Relaxed structures from a DFT study of As on In's site in InP (F-43m)

They can include metastable forms and reference structures, such as a clean host or a free molecule. Learned potentials proposed many of the starting structures, and made any amorphous part.

A periodic cell (AsIn26P27, charge -1, atomic moments summing to 0.5 μB), relaxed in r2SCAN+rVV10 with forces of up to 0.12 eV/Å left:
54
Lattice="-8.8286 0 8.8286 0 8.8286 8.8286 -8.8286 8.8286 0" pbc="T T T"
In -2.753 2.756 0.01
In -5.901 3 2.93
In -2.965 0.033 2.988
P -7.413 7.417 4.348
P -4.438 4.484 4.392
P -10.31 10.38 4.4
In -5.895 6.008 5.837
In -5.837 0.029 5.866
In -2.955 3.03 5.873
In -11.739 5.831 5.915
In -8.856 8.882 5.858
In -8.825 2.756 6.069
P -7.361 4.503 7.3
P -10.314 7.4 7.345
P -13.255 10.379 7.346
P -4.411 7.418 7.351
P -7.369 10.32 7.351
P -10.307 13.316 7.351
As -0.633 8.086 8.207
P -9.146 1.509 8.515
In -5.909 3.063 8.8
In -8.842 5.923 8.814
In -5.909 8.835 8.826
In -11.798 8.884 8.804
In -8.859 11.803 8.799
In -3.054 5.873 8.852
P -16.378 10.439 10.111
P -13.306 7.416 10.246
P -10.355 4.508 10.299
P -7.349 7.347 10.307
P -10.303 10.319 10.291
P -4.429 10.299 10.307
P -7.381 13.269 10.273
P -10.407 16.171 10.328
P -13.248 13.205 10.361
In -14.814 8.927 11.671
In -8.854 3.069 11.752
In -11.818 6.01 11.766
In -8.828 8.834 11.751
In -11.774 11.735 11.845
In -14.69 14.741 11.795
In -8.875 14.697 11.779
P -10.3 7.415 13.25
P -7.347 10.297 13.231
P -16.12 13.208 13.243
P -13.207 10.194 13.278
P -10.248 13.148 13.328
P -13.195 16.168 13.288
In -8.8 5.875 14.612
In -14.638 11.734 14.714
In -11.484 9.011 14.998
P -16.153 16.173 16.089
P -13.149 13.145 16.237
In -14.699 14.692 17.608
